## monoclinic SrClO5I [Cm, no. 8]
GW (G₀W₀@r2SCAN) results
calculated electronic band gap: 5.20 eV

## orthorhombic Ga2ZnP4 [Pna21, no. 33]
r2SCAN results
calculated electronic band gap: 1.72 eV

## tetragonal Ag5TlTe4 [I-4m2, no. 119], NSP calculation
r2SCAN results
calculated electronic band gap: 0.00 eV

## CdI2-type ZrSe2
DD-RSH-CAM with spin-orbit coupling results
calculated electronic band gap: 1.02 eV
measured: band gap = 1.18 eV

## rhombohedral Ga3ScO6 [R3, no. 146]
an optimally tuned hybrid with spin-orbit coupling results
calculated electronic band gap: 5.88 eV

## monoclinic VNbBaO6 [Pc, no. 7]
r2SCAN results
calculated electronic band gap: 2.55 eV

## rhombohedral U3Sr2Na2O12 [R-3m, no. 166]
HSE06 results
calculated electronic band gap: 3.46 eV

## Li6O2(O2) [C2/m]
r2SCAN results
calculated electronic band gap: 3.96 eV

## tetragonal CaGeN2 [I-42d, no. 122]
HSE06 results
calculated electronic band gap: 4.09 eV

## tetragonal AuLi2PSe4 [I-4, no. 82]
r2SCAN results
calculated electronic band gap: 1.60 eV

## orthorhombic GaScY4Ge2 [Cmcm, no. 63]
r2SCAN results
calculated electronic band gap: 0.00 eV

## alpha-LiNH2
r2SCAN+rVV10 results
calculated electronic band gap: 3.90 eV